* disodium peroxide (NaO) (space group P-62m), (11-20) biaxial strain, ε = -1.6%: GGA-PBE volume 12.5 Å³/atom [observed: unstrained NaO (P-62m): volume 12.40 Å³/atom (diffraction)]
* defect chalcopyrite Al2HgTe4, pressure: 4 GPa: GGA-PBE volume 30.1 Å³/atom
* MgZn7O8 (space group Amm2): MACE-MPA-0 (machine-learned potential) volume 12.4 Å³/atom
* Cr4NbN5 (space group Immm): PET-OMat-S (machine-learned potential) volume 9.3 Å³/atom
* ordered Mg0.75Zn0.25O (space group C2/m), (001) biaxial strain, ε = -3.6%: rigid-ion Morse (force field) volume 9.0 Å³/atom
* Zn3Cd2MgSe6 (space group P31m), +2.4% uniaxial strain parallel to [1-100]: PET-OMAD-S+D3(BJ) (machine-learned potential) volume 24.2 Å³/atom
* ordered GeZr0.5Ti0.5O3 (space group P4mm): MACE-MPA-0 (machine-learned potential) volume 13.8 Å³/atom
* MoSnS4 (space group P-6m2): MACE-MPA-0+D3(BJ) (machine-learned potential) volume 19.5 Å³/atom
* fluorite-type SnO2 (space group Fm-3m): revPBE volume 11.4 Å³/atom [observed: SnO2 (P42/mnm): volume 11.92 Å³/atom (diffraction)]
* TlZn2Li (space group I4/mmm): GGA-PBE volume 18.6 Å³/atom
* RuTaCN (space group Pmm2), pressure: 4 GPa: MACE-MPA-0 (machine-learned potential) volume 10.3 Å³/atom
* Zr5TaC4 (space group P3m1), at 4.5 GPa: PW91 volume 15.0 Å³/atom
* Ni7Co2Fe3 (space group Pmmm), (001) biaxial strain, ε = -1%: MACE-MPA-0 (machine-learned potential) volume 11.1 Å³/atom
* MoHfP2 (space group Imm2), -2.4% uniaxial strain parallel to [001]: SevenNet-0 (machine-learned potential) (remark: doubtful: it relaxed to a cell whose proportions differ from the given one's by over 8%) volume 16.0 Å³/atom
* titanium orthosilicate (TiSiO4) (space group C2): GGA-PBEsol volume 14.9 Å³/atom
* MgZn2O3 (space group P3m1): PET-OMAD-S (machine-learned potential) volume 11.8 Å³/atom
* ordered Sn0.25Si0.75 (space group R-3m): PET-OMAD-S (machine-learned potential) volume 24.8 Å³/atom
* W7Mo (space group P-4m2), -1.5% uniaxial strain along [110]: PET-OMat-S (machine-learned potential) volume 16.3 Å³/atom
* PtZrSi2 (space group Pmn2_1): GGA-PBEsol volume 15.5 Å³/atom
* Sb4SeS (space group P-3m1): rev-vdW-DF2 volume 27.6 Å³/atom
* AlCl3 (space group C2/m): PBE+D3 volume 22.6 Å³/atom [observed: volume 22.09 Å³/atom (diffraction)]
* AuAlSSe (space group Pmn21): GGA-PBEsol volume 19.1 Å³/atom
* Cu3Co (space group R-3m), (11-20) biaxial strain, ε = -3%: MEAM (force field) volume 11.4 Å³/atom
* AlGa3In2N6 (space group Cm), (100) biaxial strain, ε = +1.5%: GFN1-xTB (tight binding) volume 14.4 Å³/atom
* NbTi2HfSi4 (space group Pmmm), (001) biaxial strain, ε = -1.2%: GGA-PBE volume 15.6 Å³/atom
* Ga4P3N (space group Cm): GGA-PBE volume 18.4 Å³/atom
* 2H-zinc monosulfide, -3% uniaxial strain parallel to [1-100]: GGA-PBE volume 19.9 Å³/atom [observed: unstrained ZnS (P63mc): volume 19.81 Å³/atom (diffraction)]
* Sn2Ag3Au3 (space group Pmm2): GGA-PBEsol volume 18.8 Å³/atom
* Cd2AsCl (space group P3m1), (0001) biaxial strain, ε = -1.2%: PW91 volume 30.5 Å³/atom
* ZrFe2BaO6 (space group P4/mmm): PET-OMat-S (machine-learned potential) volume 12.1 Å³/atom
* PtZrS4 (space group P2/m): PET-OMAD-S+D3(BJ) (machine-learned potential) volume 18.3 Å³/atom
* ordered Hf0.5Ti0.5B2 (space group P6/mmm), +2.4% uniaxial strain parallel to [0001]: GGA-PBEsol volume 9.2 Å³/atom